According to Stillinger-Weber (force field), Cd3HgSSe3 in Pm has a volume of 27.0 Å³/atom.
At the r2SCAN-L level, LuGa<sub>3</sub>Al<sub>2</sub> in P-3m1 shows a volume of 17.9 Å³/atom.
According to CAM-B3LYP, Cu<sub>2</sub>GaSbSe<sub>4</sub> in I-42m has a volume of 25.0 Å³/atom.
At the HSE06 level, Cu2CdGeSe3Te in Cm (+1% uniaxial strain along [010]) shows a volume of 24.8 Å³/atom.
At the LDA level, AlN in F-43m shows a volume of 10.2 Å³/atom. When AlN (P63mc) is measured, the volume is 10.43 Å³/atom (diffraction).
According to HSE06, ordered ZnS<sub>0.5</sub>Se<sub>0.25</sub>Te<sub>0.25</sub> in P3m1 has a volume of 22.9 Å³/atom.
According to PBEsol, Ru<sub>4</sub>NiPdAl<sub>4</sub> in Amm2 has a volume of 13.2 Å³/atom.
At the HSE06 level, ordered Sc<sub>3</sub>Cu<sub>2</sub>Al<sub>0.5</sub>In<sub>0.5</sub> in I4/mmm shows a volume of 18.6 Å³/atom.